Calculated properties

DFT-r2SCAN predicts that CdI2-type VCl2 in P-3m1 has a lattice parameter a of 3.571 Å and a lattice parameter c of 6.099 Å. As measured, it has a = 3.601, c = 5.835 Å (CdI2 type). vdW-DF2 gives orthorhombic lithium thiogallate a lattice parameter a of 6.705 Å, a cell length b of 7.965 Å and a lattice parameter c of 6.408 Å. In experiments on it, a = 6.516, b = 7.864, c = 6.221 Å (powder X-ray diffraction, on the paper's own axes). DFT-PBEsol predicts that YAB (YAl3(BO3)4) in R32 has a lattice parameter a of 9.300 Å and a lattice parameter c of 7.209 Å. Measurements on it find a = 9.295, c = 7.243 Å (huntite type, single crystal, X-ray diffraction). DFT-r2SCAN predicts that potassium tetraborate in P-1, No. 2 has a lattice parameter a of 6.495 Å, a cell length b of 9.594 Å and a lattice parameter c of 10.392 Å. HSE06+D3 predicts that orthoferrite YFeO3 has a lattice parameter a of 5.555 Å, a cell length b of 7.547 Å and a lattice parameter c of 5.236 Å. In experiments on it, a = 5.594, b = 7.612, c = 5.281 Å (orthorhombic perovskite, powder, 300 K, Pnma setting, XRD Rietveld refinement, on the paper's own axes). DFT-PBE gives Zn2Mo3O8 in P63mc a lattice parameter a of 5.811 Å and a lattice parameter c of 10.073 Å. As measured, it has a = 5.782, c = 9.934 Å (293 K, diffraction). DFT-r2SCAN gives CeSn3 in Pm-3m a lattice parameter a of 4.737 Å. As measured, CeSn3 (Pm-3m) has a = 4.71 Å (L1_2). DFT-PBE gives iron phosphorus trisulfide in C2/m, No. 12 a lattice parameter a of 6.000 Å, a cell length b of 10.130 Å, a lattice parameter c of 7.652 Å and a ∠(a, c) of 104.75 deg. Measurements on it find a = 5.94, b = 10.26 Å (on the paper's own axes). MS2 predicts that Rb2CO3 in P21/c has a lattice parameter a of 5.852 Å, a cell length b of 9.980 Å, a lattice parameter c of 7.516 Å and a ∠(a, c) of 97.21 deg. rev-vdW-DF2 predicts that praseodymium hexaboride in Pm-3m, No. 221 has a lattice parameter a of 4.134 Å. In the lab, PrB6 (Pm-3m) shows a = 4.12 Å (D2_1 (CaB6 type)). HSE06+D3 predicts that BaHgS2 in Pmc21, No. 26 has a lattice parameter a of 4.158 Å, a cell length b of 14.212 Å and a lattice parameter c of 7.258 Å. In experiments on it, a = 4.217, b = 14.409, c = 7.335 Å (296 K, diffraction, on the paper's own axes). revPBE gives Cu3Au-type PdAu3 a lattice parameter a of 4.129 Å. OFR2 predicts that stannite copper cobalt tin sulfide has a lattice parameter a of 5.348 Å and a lattice parameter c of 10.614 Å. As measured, it has a = 5.402 Å (tetragonal). PBE+D3 predicts that hexagonal lanthanum oxysulfide has a lattice parameter a of 4.034 Å and a lattice parameter c of 6.908 Å. When La2O2S (P-3m1) is measured, a = 4.051, c = 6.943 Å (A-type rare earth oxide). B3LYP predicts that A15 Cr3Ga has a lattice parameter a of 5.016 Å. When it is measured, a = 4.652 Å. vdW-DF3-opt2 predicts that Co2Al5 in P63/mmc has a lattice parameter a of 7.642 Å and a lattice parameter c of 7.547 Å. When it is measured, a = 7.68 Å (hP28). AM05 predicts that zinc-blende aluminum arsenide has a lattice parameter a of 5.682 Å. Experimentally, it has a = 5.66 Å (cubic, single crystal, 300 K). DFT-PBE gives cubic perovskite cesium calcium chloride in Pm-3m, No. 221 a lattice parameter a of 5.464 Å. In experiments on it, a = 5.399 Å (cubic perovskite, 260 K, neutron powder diffraction). r2SCAN+rVV10 predicts that ferroelectric lithium niobate has a lattice parameter a of 5.116 Å and a lattice parameter c of 13.840 Å. In experiments on it, a = 5.15, c = 13.867 Å (298 K). DFT-PBEsol gives NaAsSe2 in Pbca a lattice parameter a of 5.744 Å, a cell length b of 24.226 Å and a lattice parameter c of 11.762 Å. In experiments on it, a = 5.83, b = 24.27, c = 11.82 Å (diffraction, on the paper's own axes). r2SCAN+rVV10 predicts that Ba2ZnSi2O7 in C2/c, No. 15 has a lattice parameter a of 8.408 Å, a cell length b of 10.680 Å, a lattice parameter c of 8.419 Å and a ∠(a, c) of 111.27 deg. DFT-r2SCAN gives monazite lanthanum phosphate a lattice parameter a of 6.505 Å, a cell length b of 7.095 Å, a lattice parameter c of 8.292 Å and a ∠(a, c) of 126.41 deg. In the lab, it shows a = 6.839, b = 7.075, c = 6.508 Å (monazite, P21/n setting, powder XRD, on the paper's own axes). revTPSS gives MnPS3 in C2/m (remark: it relaxed far from the starting structure) a lattice parameter a of 6.026 Å, a cell length b of 10.437 Å, a lattice parameter c of 8.403 Å and a ∠(a, c) of 105.39 deg. Experiment gives it a = 6.077, b = 10.524, c = 6.796 Å (on the paper's own axes). vdW-DF-cx predicts that body-centered cubic barium has a lattice parameter a of 4.871 Å. Measurements on it find a = 5.01 Å (bcc, 298 K). PBE0 gives bismuth tellurochloride in P63mc, No. 186 a lattice parameter a of 4.276 Å and a lattice parameter c of 13.688 Å. Experiment gives BiTeCl (P63mc) a = 4.241 Å. optB88-vdW predicts that Na2ZnGe2Se6 in I4/mcm, No. 140 has a lattice parameter a of 7.808 Å and a lattice parameter c of 18.975 Å. Experimentally, it has a = 7.757, c = 18.734 Å (293 K, diffraction). revPBE+D3 predicts that antifluorite potassium selenide has a lattice parameter a of 7.630 Å. In the lab, it shows a = 7.68 Å (fluorite, X-ray diffraction). DFT-PBE predicts that lithium hydroxide in P4/nmm, No. 129 has a lattice parameter a of 3.568 Å. In experiments on LiOH (P4/nmm), a = 3.553, c = 4.348 Å. PBE0 gives antifluorite magnesium stannide a lattice parameter a of 6.761 Å. Experiment gives it a = 6.8 Å (β, fcc). DFT-HSE06 gives K2PdSe10 in Pbam a lattice parameter a of 8.611 Å, a cell length b of 16.894 Å and a lattice parameter c of 11.210 Å. DFT-r2SCAN predicts that Cs2CdGe3S8 in P212121 has a lattice parameter a of 7.504 Å, a cell length b of 12.984 Å and a lattice parameter c of 17.238 Å. When it is measured, a = 7.419, b = 12.51, c = 17.084 Å (293 K, diffraction, on the paper's own axes). vdW-DF-cx gives Tl4PbTe3 in I4/mcm, No. 140 a lattice parameter a of 8.800 Å and a lattice parameter c of 13.056 Å. In experiments on it, a = 8.841, c = 13.056 Å (tetragonal, X-ray diffraction).